Calculated properties

- SnSi2Ge3 (Pmn21), (100) surface, 4.1 Å film, hydrogen-capped: PBE ionization potential 5.00 eV
- barium strontium titanium oxide BaSr2Ti3O9 (P-3m1, #164), neutral V_{Ti} (site 1 of 2), 30-atom cell, from the pure elements: PBE (remark: doubtful: it includes the strain energy of another functional's geometry) E_f 14.61 eV
- titanium niobium aluminum carbide TiNbAlC (P-3m1, #164), (11-20) surface plane, 4.6 Å film: r2SCAN (remark: doubtful: it includes the strain energy of another functional's geometry) surface formation energy 2.63 J/m2
- Hf3ZrO8 (Pmm2), Bi substituting for Hf (site 1 of 2), 1 in 6: PET-OMat-S+D3(BJ) (machine-learned potential) energy of substitution 8.19 eV
- YCI (C2/m, #12), two-dimensional crystal, 1 layer: LDA energy of cleavage 0.13 J/m2
- zinc nickel oxide ZnNi3O4 (R-3m, #166), neutral V_{Zn}, 32-atom cell: PBEsol mean radial shift ⟨Δr⟩ of the defect's first neighbours (negative if inward) 0.052 Å, maximum displacement of a host atom from its unrelaxed position 0.118 Å
- NbSTe (R3m, #160), two-dimensional crystal, 2 layers: MS2 DOS near EF (about ±0.2 eV) 1.015 states/eV per atom
- tantalum niobium silicide Ta2NbSi6 (C222, #21), (0 0 1) surface plane, 6.6 Å film: r2SCAN DOS near EF (about ±0.2 eV) 0.760 states/eV per atom
- Al3Ag intermetallic (Pm-3m, #221), (1 1 1) surface plane, 11.6 Å film: revPBE computed Eg 0.00 eV
- Ti4Al2CN (P-3m1): MACE-MPA-0 (machine-learned potential) cell volume per atom 13.5 Å³/atom
- TiSnAs2Te2 (Imm2, #44): PBE cell volume per atom 24.0 Å³/atom
- B3 AlSb(1 1 0) slab, 13.1 Å film: HSEsol E_vac − E_CBM 4.12 eV; vs experiment: electron affinity = 3.65 eV (single crystal, (110) face, photoelectric threshold minus gap)
- NbMo2 intermetallic (P-3m1, #164), (0001) surface plane, 8.4 Å film: rVV10 DOS near EF (about ±0.2 eV) 0.992 states/eV per atom
- gallium aluminum oxide GaAlO3 (R32, #155), neutral V_{Ga}, 40-atom cell: BLYP computed largest gap near EF 3.719 eV, computed HOMO-LUMO gap 0.108 eV; vs experiment: GaAlO3 (alloy, R-3c): band gap = 6.45 eV (film, XPS energy-loss onset)
- CuPt-ordered In0.5Ga0.5As (R3m, #160), neutral As_{In}, 28-atom cell, from the pure elements: PET-OMat-S (machine-learned potential) E_f 1.34 eV
- HfVSi2Ge2 (F222, #22): SevenNet-0 (machine-learned potential) cell volume per atom 15.4 Å³/atom
- K3SbSe4 (R3c, #161), As_{Sb}, 1 in 4: PBE a-axis length 11.73 Å, length of lattice vector c 13.57 Å, average of the 4 shortest interatomic distances from the doping site 2.369 Å, relative change in volume per atom -0.745 %
- Zr3Al (P63/mmc), (0001) surface, 5.0 Å film: rSCAN vacuum work function 4.18 eV
- Pb4SOSeTe (P2/m, #10): PBEsol cell volume per atom 27.5 Å³/atom
- Mg7Ti intermetallic (P-6m2, #187), Ag_{Mg} (site 1 of 3), 1 in 21: BLYP DOS near EF (about ±0.4 eV) 0.696 states/eV per atom, spin polarization ratio near the Fermi energy 14.47 %, highest spin moment of any atom 1.394 μ_B
- In2Ga2SSe3 (Cm, #8), two-dimensional crystal, 2 layers: r2SCAN (remark: doubtful) E_vac − E_CBM 4.65 eV
- platinum germanide PtGe2 (Pnnm, #58), (0 1 0) surface plane, 9.3 Å film: optB88-vdW DOS near EF (about ±0.2 eV) 0.541 states/eV per atom
- ordered CdS0.5Te0.5 (P3m1, #156): LDA computed Eg 0.00 eV
- SnGeCr2Te6, two-dimensional crystal: PW91 magnetic moment per atom 0.60 Bohr magnetons per atom